First-principles data

compound & space group & system & functional & remark & result & expt. \\
\hline
ScSnSe2I & I-4m2 & - & PBEsol & - & calculated minimum direct energy gap 0.661 eV & - \\
orthorhombic Sb2Se3 & Pnma, no. 62 & -0.75% axial strain in the [010] direction & MACE-MPA-0+D3(BJ) (machine-learned potential) & - & volume per atom 27 A^3/atom & unstrained Sb2Se3 (Pnma): volume 27.09 Å³/atom (diffraction) \\
defect chalcopyrite CdGa2Te4 & I-4 & - & PBEsol & - & volume per atom 31 A^3/atom & volume 31.32 Å³/atom (diffraction) \\
rhombohedral Al2Sc3N5 & R-3m, no. 166 & - & AM05 & - & volume per atom 10 A^3/atom & - \\
tetragonal AlGaCu2Te4 & I-4, no. 82 & - & PET-OMat-S+D3(BJ) (machine-learned potential) & - & elastic stiffness constant C44 32.50 GPa; νH 0.317; longitudinal wave speed cL in a polycrystal 3.931 km s⁻¹; isotropic aggregate VS 2.034 km s⁻¹; Debye temperature from elastic constants 226.3 K & - \\
tetragonal ScCsRb2F6 & I4/m, no. 87 & (110) biaxial strain, ε = +1.2% & LDA & - & electron effective mass m* 0.49 m_e & - \\
TaMnC & I-4m2 & - & PET-OMat-S (machine-learned potential) & not the ground state & lowest q = 0 optical phonon frequency ν_opt (minus sign if imaginary) 131.9 1/cm & - \\
Hf2TiCN2 & P3m1 & - & PBEsol & doubtful: it includes the strain energy of another functional's geometry & ΔEf -1.8 eV/atom & - \\
K2TiMoO6 & P4/mmm & at 20 GPa & r2SCAN & - & volume change -8.765 % & - \\
trigonal Mg3Cd3SSe5 & P3m1, no. 156 & - & HSEsol & - & calculated energy gap 1.9 eV & - \\
δ-WN & - & +0.8% axial strain in the [1-100] direction & PBE & - & N(E) within ~0.2 eV of EF 0.522 states/eV per atom; Fermi velocity averaged over the Fermi surface 6.937 10⁵ m/s; E_strained − E_unstrained 1.024 meV per atom; uniaxial stress (tension positive) 4.017 GPa & - \\
rhombohedral VTaLiNaO6 & R3, no. 146 & - & PBE & - & hole effective mass (harmonic mean over directions) 2.580 m_e & - \\
orthorhombic Co2OSeI2 & Pmm2, no. 25 & - & rev-vdW-DF2 & - & ΔEf -0.4 eV/atom & - \\
rhombohedral IrCoSr3O6 & R-3c, no. 167 & - & PBEsol & - & lattice parameter a 9.551 Å; c-axis lattice parameter 11.00 Å; density 6.992 g/cm³; ⟨dNN⟩ 2.147 Å & a = 9.621, c = 11.154 Å (X-ray powder diffraction) \\
trigonal MnAg2SiO4 & P-3m1, no. 164 & - & PBE+D3(BJ) & - & ΔEf -1.4 eV/atom & - \\
tetragonal SiGeO4 & I4_1md, no. 109 & +1% axial strain in the [001] direction & PET-MAD-S 1.6 (machine-learned potential) & - & E_strained − E_unstrained 1.389 meV per atom; uniaxial stress (tension positive) 5.134 GPa & - \\